First-principles data

## B1 cerium monosulfide
vdW-DF-cx results
a-axis length: 5.624 Å
measured: a = 5.778 Å (cubic)

## HoPt3 (space group Pm-3m)
optB86b-vdW results
a-axis length: 4.078 Å
measured: a = 4.058 Å (ordered Cu3Au type)

## HgIn2S4 (space group Fd-3m)
revPBE+D3 results
a-axis length: 10.881 Å
measured: a = 10.812 Å (spinel)

## Y-211 (space group Pnma)
PBE0 results
a-axis length: 12.139 Å
unit-cell parameter b: 5.648 Å
c lattice constant: 7.155 Å
measured: a = 12.179, b = 5.659, c = 7.133 Å (diffraction, on the paper's own axes)

## Nb2CAs MAX phase (space group P63/mmc)
DFT-PBE results
a-axis length: 3.333 Å
c lattice constant: 12.007 Å
measured: a = 3.322, c = 11.911 Å (293 K, powder XRD)

## Ni2VGa (space group Fm-3m)
PBE0 results
a-axis length: 5.743 Å
measured: a = 5.806 Å (diffraction)

## LiCrGe2O6 (space group P2_1/c)
vdW-DF-cx results
a-axis length: 9.597 Å
unit-cell parameter b: 8.689 Å
c lattice constant: 5.321 Å
angle between the a and c axes: 103.08 degrees
measured: a = 9.792, b = 8.715, c = 5.335 Å (monoclinic pyroxene, low-temperature, 2 K, neutron powder diffraction, on the paper's own axes)

## scheelite-type PbWO4 (space group I41/a)
revPBE results
a-axis length: 5.591 Å
c lattice constant: 12.489 Å
measured: a = 5.463, c = 12.055 Å (stolzite)

## rock-salt silver monochloride (space group Fm-3m)
DFT (r2SCAN) results
a-axis length: 5.548 Å
measured: a = 5.55 Å

## gamma-silver tungsten oxide
RPBE results
a-axis length: 9.690 Å
measured: a = 9.335 Å (powder X-ray diffraction)

## full-Heusler Pd2MnSn
optB86b-vdW results
a-axis length: 6.368 Å
measured: a = 6.383 Å (polycrystal, X-ray diffraction)

## RhSn2 (space group I4/mcm)
r2SCANh results
a-axis length: 6.443 Å
c lattice constant: 5.615 Å
measured: a = 6.398, c = 5.643 Å (CuAl2 type (C16), high-temperature modification, X-ray diffraction)

## B33 HfPt
HSEsol results
a-axis length: 3.311 Å
unit-cell parameter b: 10.293 Å
c lattice constant: 4.276 Å

## Pd2TiIn (space group Fm-3m)
optB88-vdW results
a-axis length: 6.442 Å
measured: a = 6.365 Å

## tetragonal Heusler Rh2FeSn
vdW-DF-cx results
a-axis length: 4.091 Å
c lattice constant: 7.024 Å
measured: a = 4.15, c = 6.912 Å (tetragonally distorted Heusler, 293 K)

## ZB indium monoarsenide
DFT (LDA) results
a-axis length: 6.026 Å
measured: a = 6.058 Å (zincblende, ambient conditions)

## Cs2CuNbSe4 (space group Fddd)
DFT-PBE results
a-axis length: 5.823 Å
unit-cell parameter b: 14.981 Å
c lattice constant: 26.163 Å
measured: a = 5.804, b = 14.486, c = 25.418 Å (293 K, diffraction, on the paper's own axes)

## orthorhombic molybdenum hemicarbide
r2SCAN+rVV10 results
a-axis length: 4.713 Å
unit-cell parameter b: 6.042 Å
c lattice constant: 5.201 Å
measured: a = 4.737, b = 6.032, c = 5.202 Å (powder XRD, on the paper's own axes)

## aluminium tungstate (space group Pbcn)
MS2 results
a-axis length: 12.634 Å
unit-cell parameter b: 9.074 Å
c lattice constant: 9.162 Å

## strontium hexaferrite (SrM)
r2SCANh results
a-axis length: 5.865 Å
c lattice constant: 22.954 Å
measured: a = 5.881, c = 23.035 Å (M-type hexaferrite, powder, XRD Rietveld refinement)

## AlB2-type magnesium diboride (space group P6/mmm)
B3LYP results
a-axis length: 3.077 Å
c lattice constant: 3.514 Å
measured: a = 3.083, c = 3.521 Å (AlB2 type)

## tetragonal trizinc diphosphide
DFT (r2SCAN) results
a-axis length: 8.037 Å
c lattice constant: 11.321 Å
measured: a = 8.113, c = 11.473 Å (tetragonal)

## cubic Laves phase ZrZn2
r2SCAN+rVV10 results
a-axis length: 7.326 Å
measured: a = 7.41 Å (cubic)

## K3CdB5O10 (space group P2_1/c)
DFT-PBE results
remark: it relaxed far from the starting structure
a-axis length: 7.788 Å
unit-cell parameter b: 19.622 Å
c lattice constant: 8.561 Å
angle between the a and c axes: 119.48 degrees

## tetragonal barium titanium oxide
revPBE+D3 results
a-axis length: 3.975 Å
c lattice constant: 4.094 Å
measured: a = 3.992, c = 4.036 Å (tetragonal perovskite, 298 K)

## sodium metaborate (space group R-3c)
revPBE+D3 results
a-axis length: 11.989 Å
c lattice constant: 6.309 Å
measured: a = 11.925, c = 6.439 Å (X-ray diffraction)

## rhombohedral tetraboron carbide
vdW-DF-cx results
a-axis length: 5.642 Å
c lattice constant: 12.115 Å
measured: a = 5.598, c = 12.12 Å (boron carbide type)

## C15 ScAl2 (space group Fd-3m)
revPBE results
a-axis length: 7.633 Å
measured: a = 7.58 Å (powder XRD)

## La5Ge3 (space group P6_3/mcm)
PBE0 results
a-axis length: 9.019 Å
c lattice constant: 6.985 Å
measured: a = 8.96, c = 6.8 Å (hexagonal)

## zinc-blende gallium monoarsenide (space group F-43m)
optB88-vdW results
a-axis length: 5.735 Å
measured: a = 5.65 Å (300 K)

## CoGa3 (space group P4_2/mnm)
r2SCAN+D4 results
a-axis length: 6.156 Å
c lattice constant: 6.364 Å
measured: a = 6.23, c = 6.431 Å (tetragonal)

## YbAgGe (space group P-62m)
hybrid DFT (HSE06) results
a-axis length: 7.113 Å
c lattice constant: 4.437 Å
measured: a = 7.05, c = 4.14 Å (hexagonal ZrNiAl-type, 300 K, diffraction)